Simulation summary

| Crystal | Symmetry | System | Theory | Remark | Result | expt. |
|---|---|---|---|---|---|---|
| 3R beta-CuCNS | - | +2% strain applied along the [112̄0] axis | r²SCAN+D4 | without LO-TO splitting | highest zone-center phonon frequency 2205 cm⁻¹ | unstrained CuCNS (3-layer polytype, R3m): highest zone-centre phonon 2173 cm⁻¹ (powder, Raman) |
| GaInSSe | R3m, no. 160 | - | r²SCAN | without LO-TO splitting | highest zone-center phonon frequency 232 cm⁻¹ | - |
| MgZnSe₂ | P3m1, no. 156 | - | MACE-MPA-0 (machine-learned potential) | - | elastic constant C44 16.54 GPa; Poisson's ratio (Hill average) 0.324; longitudinal speed of sound in a polycrystal 4.347 km/s; transverse speed of sound in a polycrystal 2.220 km/s; elastic Debye temperature 251.5 K | - |
| Mg₂CdZnO₄ | Cm, no. 8 | - | GGA-PBEsol | - | volume 13 Å³ per atom | - |
| MgY₃N | Pm3̄m, no. 221 | -3% isotropic strain within the (001) plane | HSE | without LO-TO splitting | highest zone-center phonon frequency 368 cm⁻¹ | - |
| Hf₄ZnAlC₂ | P6̄m2, no. 187 | - | r²SCAN | - | volume 16 Å³ per atom | - |
| CsRbAu₂Te₂Se₄ | C2, no. 5 | +1% strain applied along the [100] axis | GGA-PBEsol | - | volume 31 Å³ per atom | - |
| BiAlF6 | R-3 | at 16 GPa | PET-MAD-S 1.6 (machine-learned potential) | without LO-TO splitting | highest zone-center phonon frequency 665 cm⁻¹ | - |
| BaPdInZn2 | I4mm | - | SevenNet-l3i5 (machine-learned potential) | - | volume 25 Å³ per atom | - |
| TaSi2CGe2 | Imm2 | - | PET-MAD-S 1.6 (machine-learned potential) | - | formation energy 0.3 eV per atom | - |
| MgCdSnSe₂S | Cm, no. 8 | - | PET-OMat-S (machine-learned potential) | - | bulk modulus 57 GPa | - |
| LuMoO₄Br | P1̄, no. 2 | -0.8% strain applied along the [001] axis | r²SCAN+SOC | - | calculated smallest direct gap 2.531 eV | - |
| LaSnN₂I | P2₁/m, no. 11 | at a pressure of 2 GPa | GGA-PBEsol | - | volume 22 Å³ per atom | - |
| TaIr₂In | Fm3̄m, no. 225 | - | r²SCAN | - | formation energy -0.3 eV per atom | - |
| CsK₂Ag₃C₆ | C2/m, no. 12 | - | GGA-PBEsol | doubtful: it relaxed to a cell whose proportions differ from the given one's by over 8% | mean electron effective mass 0.50 electron masses | - |
| GaAlSb₂ | Pmm2, no. 25 | - | GGA-PBEsol | - | hole mass (harmonic mean over directions) 0.096 m_e; shear modulus (Hill average) 30.04 GPa; Young's modulus (Hill average) 75.80 GPa; Poisson's ratio (Hill average) 0.262; Vickers hardness (empirical estimate) 4.537 GPa | Al0.5Ga0.5Sb (alloy, F-43m): Knoop hardness 335 kgf/mm² (polycrystal) |